crystal & space group & system & method & remark & result & experimental value \\
\hline
BaNiF4 & Cmc21 & - & BLYP & - & static dielectric constant 12.8 & - \\
BaCuTeF & P4/nmm & - & optB86b-vdW & - & volume 22.6 Å³/atom & - \\
Tl2Te3 & Cc & - & HSE06, corrected for spin-orbit coupling & - & calculated least direct gap 1.04 eV & Tl2Te3 (C2/c): band gap = 0.7 eV (single crystal, conductivity and Hall effect) \\
demicheleite-(I) (BiSI) & Pnma & - & r2SCAN & - & volume 32.8 Å³/atom & volume = 29.62 Å³/atom (diffraction) \\
hexagonal close-packed technetium & - & - & PBEsol & - & bulk modulus 327 GPa & bulk modulus = 281 GPa (hcp, polycrystal, 298 K) \\
InGdBa$_{2}$Se$_{5}$ & Cmc2$_{1}$, No. 36 & - & PBEsol & - & spin moment of Gd 6.88 μB & - \\
Pb7Bi4Se13 & C2/m & - & r²SCAN, corrected for spin-orbit coupling & - & calculated least direct gap 0.29 eV & band gap = 0.29 eV (monoclinic) \\
trippkeite (copper(II) metaarsenite) & - & - & HSE06 & - & spin moment of Cu 0.76 μB & - \\
pyrite-type RhSe2 & Pa-3 & - & r²SCAN+D3 & - & magnetic moment 0.00 μB/atom & - \\
In$_{4}$P$_{6}$S$_{18}$ & P2$_{1}$/c, No. 14 & - & PBE0 & - & calculated least direct gap 3.28 eV & - \\
InSb$_{2}$Se$_{4}$Br & C2/m, No. 12 & - & HSE06 & - & volume 28.5 Å³/atom & volume = 27.35 Å³/atom (293 K, diffraction) \\
Zn3In2S6 & P3m1 & - & HSE06 & - & volume 21.8 Å³/atom & volume = 22.29 Å³/atom (diffraction) \\
zircon-type erbium orthophosphate & - & - & PBEsol & the highest of several in any direction & LO phonon at Γ 1167 cm⁻¹ & - \\
yttrium scandium aluminium garnet & Ia$\bar{3}$d, No. 230 & geometry optimized with r2SCAN & PBE0 & - & calculated least direct gap 6.86 eV & band gap = 6.0 eV (garnet, 298 K) \\
SnBa$_{2}$CsS$_{4}$Cl & P2$_{1}$/c, No. 14 & structure from r2SCAN with the rVV10 vdW correction & LC-ωPBE & - & calculated least direct gap 8.86 eV & - \\
Tb4GaSbS9 & Aea2 & - & LDA & - & lattice constant a 13.272 Å; lattice constant b 13.518 Å; lattice constant c 13.801 Å & a = 13.53, b = 13.85, c = 14.05 Å (293 K, diffraction, on the paper's own axes) \\